Simulation summary

We ran r²SCAN on Zr₂Mo₃Al (P6₃/mmc) and found that its calculated band gap is 0.00 eV.
When Tl₂CdSnTe₄ (I4̄2m) is calculated with HSE06, the calculated band gap is 0.76 eV.
When CuAlSi2As4 (I-4) is calculated with HSE06, the calculated band gap is 1.41 eV.
When Ga₂Se₃ (C222) is calculated with HSE06, the calculated band gap is 1.67 eV. As measured, Ga2Se3 (phase not stated) has a band gap of 1.9 eV.
When Li₂BaGeS₄ (I4̄2m) is calculated with HSE06, the calculated band gap is 3.15 eV. Experiment gives it a band gap of 3.66 eV (powder).
When RbGeBr₃ (R3m) is calculated with an optimally tuned hybrid with spin-orbit coupling, the calculated band gap is 1.75 eV. As measured, RbGeBr3 (perovskite) has a band gap of 2.74 eV.
We ran r²SCAN+rVV10 on SnCl₂ (P3̄m1) (spin-unpolarized) and found that its calculated band gap is 2.22 eV. As measured, SnCl2 (Pnma) has a band gap of 3.9 eV (300 K, diffuse reflectance).
We ran DD-RSH-CAM with spin-orbit coupling on Cd₂SiO₄ (I4̄2m) and found that its calculated band gap is 5.43 eV.
When ScNi (Cmcm) is calculated with r²SCAN, the calculated band gap is 0.00 eV.
When Li₂Cd₃SiAs₄ (I4̄2m) is calculated with r²SCAN, the calculated band gap is 0.38 eV.
We ran HSE06 on KBr₂ (C2/m) and found that its calculated band gap is 3.10 eV.
We ran r²SCAN+rVV10 on BaMgTe₂ (R3̄m) and found that its calculated band gap is 1.73 eV.
When Ti₂TcB₂ (Immm) is calculated with r²SCAN, the calculated band gap is 0.00 eV.
We ran HSE06 on BiF₃ (R3̄) and found that its calculated band gap is 5.83 eV.
We ran HSE06 on ScBrF₂ (P4/mmm) and found that its calculated band gap is 4.40 eV.
We ran HSE06 on CsTaS₃ (Cmc2₁) and found that its calculated band gap is 1.26 eV.
We ran DD-r²SCANH with spin-orbit coupling on defect chalcopyrite HgGa₂S₄ and found that its calculated band gap is 3.05 eV. In the lab, it shows a band gap of 2.84 eV (300 K, same data interpreted as direct gap, unpolarized, optical measurements).
We ran HSE06 on Ba₂CuAsF₂ (P6₃/mmc) and found that its calculated band gap is 1.54 eV.
We ran r²SCAN+rVV10 on Mn3As2 (P21/m) and found that its calculated band gap is 0.60 eV.
When Na₄BaSb₂ (R3̄m) is calculated with r²SCAN+rVV10, the calculated band gap is 1.37 eV.
We ran HSE06 on PaO(IO₄) (Pna2₁) and found that its calculated band gap is 4.34 eV.
We ran HSE06 on tetragonal RbCaF₃ and found that its calculated band gap is 8.67 eV. When RbCaF3 (perovskite, Pm-3m) is measured, the band gap is 10.8 eV (impurity luminescence excitation spectrum).
We ran r²SCAN+rVV10 on Hg4Te3Se (P-43m) and found that its calculated band gap is 0.00 eV.
When LaPd₂Si₂ (I4/mmm) is calculated with r²SCAN+rVV10, the calculated band gap is 0.00 eV. Experimentally, it has a band gap of 0 eV (a metal, no gap).
When ZnPt(CN)₄ (P4̄2m) is calculated with HSE06, the calculated band gap is 3.46 eV.
We ran HSE06 on PbFCl-type BaBrF and found that its calculated band gap is 6.09 eV. As measured, it has a band gap of 8.3 eV (excitation spectrum threshold).
We ran r²SCAN+rVV10 on Hg₂GeSe₄ (Pmn2₁) and found that its calculated band gap is 0.91 eV. Experimentally, Hg2GeSe4 (I-4) has an optical gap of 1.17 eV (at an unstated temperature, by diffuse reflectance).
We ran HSE06 on ordered LuOI₀.₅Br₀.₅ (Pmm2) and found that its calculated band gap is 4.17 eV.
We ran HSE06 on CdIn₂S₄ (Fd3̄m) and found that its calculated band gap is 2.29 eV. In experiments on CdIn2S4 (Fd-3m), the band gap is 2.3 eV (thiospinel, powder, UV-vis/NIR diffuse reflectance).
We ran r²SCAN on HfFe₄P₁₂ (Im3̄) and found that its calculated band gap is 0.00 eV.
When Ag₃CuBr₄ (P4̄3m) is calculated with DD-r²SCANH with spin-orbit coupling, the calculated band gap is 2.72 eV.
When α-HgI₂ is calculated with HSE06, the calculated band gap is 2.09 eV. As measured, HgI2 (P42/nmc) has a band gap of 2.1 eV (tetragonal (red), single crystal).